{"compound": "low quartz (silica)", "system": "(0001) surface, 9.2 Å thick", "experiment": "bulk SiO2 (quartz, P3121): band gap 9.0 eV (approximate)", "method": "LAK", "calculated band gap [eV]": 4.14}
{"compound": "cubic copper monotelluride", "space_group": "#225", "system": "(110) surface, 9.5 Å thick", "method": "PBE+D3(BJ)", "calculated band gap [eV]": 0.00}
{"compound": "tetragonal GaAlN2", "space_group": "#123", "method": "LDA", "calculated band gap [eV]": 0.94}
{"compound": "orthorhombic GaNaF4", "space_group": "#63", "method": "LAK", "calculated band gap [eV]": 5.95}
{"compound": "β-H2NiO2", "system": "two-dimensional crystal, 2L", "experiment": "bulk H2NiO2 (P-3m1): band gap 3.5 eV (powder, UV-Vis diffuse reflectance edge)", "method": "HSE03", "calculated band gap [eV]": 2.87}
{"compound": "cubic cadmium sulphide", "space_group": "#216", "system": "(110) surface, 18.5 Å thick", "experiment": "bulk CdS (sphalerite, F-43m): band gap 2.4 eV", "method": "r2SCAN", "calculated band gap [eV]": 1.78}
{"compound": "Y3AlN4", "space_group": "R-3m", "system": "(11-20) surface, 6.7 Å film", "method": "HSEsol", "calculated band gap [eV]": 1.86}
{"compound": "Zr2Au", "space_group": "I4/mmm", "method": "PBEsol", "calculated band gap [eV]": 0.00}